First-principles data

cubic tantalum silicide Ta₃Si in Pm3̄m, cubic by rSCAN (remark: doubtful: it includes the strain energy of another functional's geometry) → ΔE_f -0.18 eV/atom; vs measured: Ta3Si (P42/n): formation enthalpy = -154 kJ/mol (298 K)
hexagonal platinum sulfide PtS₂ in P6₃mc, hexagonal by HSEsol → computed energy gap 1.49 eV; vs measured: PtS2 (P-3m1): band gap = 0.7 eV (powder, quoted from Hulliger)
rhombohedral magnesium mercury zinc selenide MgHgZn₃Se₅ in R3m, rhombohedral by MACE-MPA-0 (machine-learned potential) → frequency of the lowest Γ-point optical mode (negative values denote imaginary frequencies) 23.52 cm⁻¹
tetragonal PtZn₂Cu₄ intermetallic in I4/mmm, tetragonal by MACE-MPA-0 (machine-learned potential) → ΔE_f -0.12 eV/atom
TiPt2S3Se3 in P3m1, on the lattice of HfPt2S3Se3 by r2SCAN+D3(BJ) → frequency of the lowest Γ-point optical mode (negative values denote imaginary frequencies) 23.79 cm⁻¹
monoclinic BaCN₂ in C2/m, monoclinic by HSE06 hybrid DFT → computed energy gap 4.09 eV
rhombohedral Mg₃Zn₄S₅Se₂ in R3m, rhombohedral, under +2.4% shear between [0001] and [112̄0] by DFT (PBEsol) → energy difference ΔE with respect to the unstrained lattice 0.628 meV per atom, shear stress component 0.387 GPa
rhombohedral perovskite KNbO₃ by r2SCANh → computed energy gap 3.49 eV
monoclinic Ti₂Ta₃ intermetallic in C2/m, monoclinic by HSE06 hybrid DFT → ΔE_f 0.07 eV/atom
tetragonal NbVW₂ intermetallic in P4/mmm, tetragonal by HSE06 hybrid DFT → B_0 259 GPa
WP in P63/mmc, started as NiAs type by r2SCAN meta-GGA → volumetric mass density 12.35 g/cm³, average distance from each atom to its closest neighbor 2.458 angstrom, unit-cell parameter a 3.222 angstrom, length of lattice vector c 6.426 angstrom, min. NN distance for W 2.458 angstrom; vs measured: WP (Pnma): density = 12.365 g/cm³ (X-ray)
orthorhombic magnesium mercury zinc sulfide MgHgZnS₃ in Imm2, orthorhombic by DFT (PBEsol) → hole effective mass m_h* harmonically averaged over directions 0.382 m0, G_Hill 20.56 GPa, VRH Young's modulus 55.77 GPa, Poisson's ratio (Voigt–Reuss–Hill average) 0.356, speed of sound (longitudinal, polycrystalline) 4.378 km/s